First-principles data

When LiAgH2 (Pmn21) is calculated with DFT-PBEsol (remark: without LO-TO splitting), the ω_max(Γ) is 1304 cm^-1. When tetragonal Na₂CaNI (P4/mmm) (-3% uniaxial strain along [100]) is calculated with PBE0+D4 (remark: doubtful: it includes the strain energy of another functional's geometry), the energy difference ΔE with respect to the unstrained lattice is -1.207 meV atom⁻¹. When cubic Mn (manganese metal) (Im-3m) is calculated with DFT-PBE (remark: not the ground state), the ρ_calc is 8.288 g/cm3, the average nearest-neighbor distance ⟨d_NN⟩ is 2.427 angstrom, the cell parameter a is 2.803 angstrom and the average distance from the Mn site to its 8 nearest neighbors is 2.427 angstrom. In experiments on Mn (bcc), the density is 7.44 g/cm³ (293 K). We ran r2SCANh on trigonal Ga₃Al₂InN₆ (P31m) and found that its calculated E_g^dir is 3.300 eV. We ran DFT (r2SCAN) on a two-dimensional structure of Sb₂Se₂Te and found that its average electron effective mass is 0.15 m0. When monoclinic BaSb₂ (P2₁/m) is calculated with DFT-PBE (remark: doubtful), the DOS within ~0.2 eV of E_F is 0.123 states/eV per atom. We ran DFT (LDA) on MgCd3Se2Te2 (P3m1) and found that its average electron effective mass is 0.08 m0. We ran PET-OMat-S (machine-learned potential) on cubic CuRuIrNi (F-43m) (remark: without LO-TO splitting) and found that its ω_max(Γ) is 205 cm^-1. We ran DFT (r2SCAN) on B2 aluminum antimonide and found that its volume per atom is 22.0 Å^3/atom. In experiments on AlSb (F-43m), the volume is 28.86 Å³/atom (diffraction). When rhombohedral ordered In₀.₇₅Ga₀.₂₅As (R3m) is calculated with DFT-PBEsol, the volume per atom is 26.9 Å^3/atom. We ran DFT (r2SCAN) on HfZr2TiN4 (Cm) and found that its DOS within ~0.4 eV of E_F is 0.287 states/eV per atom. When Mg3HgSTe3 (Pmm2) (+1% uniaxial strain along [100]) is calculated with LAK, the harmonic average of the effective mass of holes over crystal directions is 0.527 m0.